| Crystal | Space group | System | Theory | Remark | Result | experiment |
|---|---|---|---|---|---|---|
| ferroelectric orthorhombic zirconium dioxide | - | - | PBE0@PBE | - | theoretical smallest direct gap 6.771 eV | ZrO2 (monoclinic, P21/c): smallest direct gap = 5.3 eV (electron energy loss spectroscopy) |
| Y2AlN3 | Immm | - | optB88-vdW | - | volume 12.9 Å³ per atom | - |
| La4Zr3O12 | R-3 | - | PBE | - | hole mass (harmonic mean over directions) 1.184 m_e | - |
| WC-type molybdenum mononitride | - | uniaxial strain ε = -1% along [1-100] | LDA | - | theoretical band gap 0.00 eV | unstrained MoN (phase not stated): band gap = 0 eV (a metal, no gap) |
| orthorhombic V3CrPt2Ni10 | No. 25 | - | PBE | - | net moment 0.10 μB per atom | - |
| hexagonal CaIn2SbP | No. 186 | - | PBE | - | bulk modulus 42 GPa | - |
| purple plague (Al2Au) | No. 225 | - | r2SCAN | - | density of states within about 0.2 eV of the Fermi level 0.290 states/eV per atom; mean Fermi velocity 11.35 10⁵ m/s | - |
| monoclinic Sn3GeSi2N8 | No. 6 | - | HSE06@PBE | - | theoretical smallest direct gap 2.567 eV | - |
| orthorhombic K2AgBi | No. 63 | uniaxial strain ε = +0.75% along [100] | PBE | - | volume 37.2 Å³ per atom | unstrained K2AgBi (C2221): volume = 35.01 Å³/atom (diffraction) |
| monoclinic Pd2NiPtGe4 | No. 6 | ε_biax = -1.6% in the (001) plane | PBEsol | - | density of states within about 0.2 eV of the Fermi level 0.337 states/eV per atom; energy relative to the unstrained cell 5.239 meV/atom; mean in-plane stress, positive in tension -3.363 GPa | - |
| trigonal MnVAs2 | No. 164 | - | PBEsol | - | energy of formation -0.36 eV per atom | - |
| trigonal BeZn3S4 | No. 156 | - | PBEsol | - | density 3.846 g/cm³; mean distance to the nearest neighbour 2.236 Å; lattice constant a 3.695 Å; lattice constant c 12.17 Å; mean distance from the Be site to its 4 nearest neighbours 2.190 Å | - |
| In2GaSb3Te9 | - | sheet | PBEsol | doubtful | electron affinity 4.66 eV | - |
| tetragonal CrMnTe2 | No. 123 | - | HSE06 | - | theoretical band gap 0.00 eV | - |
| layered LCO | - | ε_biax = -1.5% in the (11-20) plane | GW (G₀W₀@PBE) | - | theoretical band gap 2.03 eV | - |
| trigonal BaSrMg4P4 | No. 164 | - | revPBE | - | mean electron mass 0.52 electron masses | - |
| rhombohedral CuSbS2 (copper antimony disulfide) | No. 160 | - | LDA | - | density of states within about 0.2 eV of the Fermi level 0.527 states/eV per atom; mean Fermi velocity 5.088 10⁵ m/s | - |
| rock-salt SnSe | Fm-3m | - | PBEsol | - | lattice constant a 5.951 Å; density 6.229 g/cm³; mean distance to the nearest neighbour 2.976 Å | a = 5.99 Å (NaCl type, 298 K); SnSe (orthorhombic, Pnma): density = 6.18 g/cm³ |
| monoclinic ZrSi5N8 | No. 6 | - | MACE-MPA-0 (machine-learned potential) | - | energy of formation -1.05 eV per atom | - |
| hexagonal AlCu | No. 194 | - | PBE | - | energy of formation -0.13 eV per atom | AlCu (η2, C2/m): formation enthalpy = -39.9 kJ/mol |
| hcp cobalt | No. 194 | ε_biax = +1.6% in the (0001) plane | PET-OMat-S (machine-learned potential) | - | volume 11.0 Å³ per atom | unstrained Co (P63/mmc): volume = 11.08 Å³/atom (diffraction) |
| L12-ordered NiPd3 | - | lattice parameters set to Al3Ni values | PBEsol | doubtful | mean Fermi velocity 2.647 10⁵ m/s | - |
| hexagonal WSi | No. 187 | - | PBEsol | - | density of states within about 0.2 eV of the Fermi level 0.322 states/eV per atom; mean Fermi velocity 4.864 10⁵ m/s | - |
| tetragonal RuPtPd4Si6 | No. 121 | - | PBEsol | - | volume 15.6 Å³ per atom | - |
| rhombohedral Ni3Ag3Al2 | No. 160 | at 20 GPa | PBEsol | - | lattice constant a 4.097 Å; lattice constant c 20.25 Å; density 9.368 g/cm³; mean distance to the nearest neighbour 2.442 Å; mean distance from the Al site to its 14 nearest neighbours 2.684 Å | - |
| tetragonal HfMoN2 | No. 123 | - | PBE | - | density 11.47 g/cm³; mean distance to the nearest neighbour 2.216 Å; lattice constant a 3.134 Å; lattice constant c 4.457 Å; mean distance from the Mo site to its 6 nearest neighbours 2.220 Å | - |
| monoclinic Ti2Pt2S7Se | No. 8 | - | PBEsol | doubtful: the gap is so narrow that the bands may be inverted | mean electron mass 0.38 electron masses | - |
| tetragonal CuZn2ScSe4 | No. 121 | - | PBE | - | lowest optical phonon at the zone centre (negative if imaginary) 59.33 cm⁻¹ | - |
| tetragonal Cs2FCl | No. 127 | - | SevenNet-0 (machine-learned potential) | - | bulk modulus 12 GPa | - |
| CaB2PtO6 | R-3 | - | PBE | - | volume 11.0 Å³ per atom | - |
| rhombohedral InAlO3 | No. 160 | - | vdW-DF2 | - | elastic constant C33 273.2 GPa; elastic constant C44 94.56 GPa; Poisson's ratio (Hill average) 0.277; longitudinal speed of sound in a polycrystal 7.106 km/s; transverse speed of sound in a polycrystal 3.949 km/s; elastic Debye temperature 573.4 K | - |
| K2Sn2AsSb | P3m1 | +1% uniaxial strain along [1-100] | LDA | doubtful: the gap is so narrow that the bands may be inverted | mean electron mass 0.23 electron masses | - |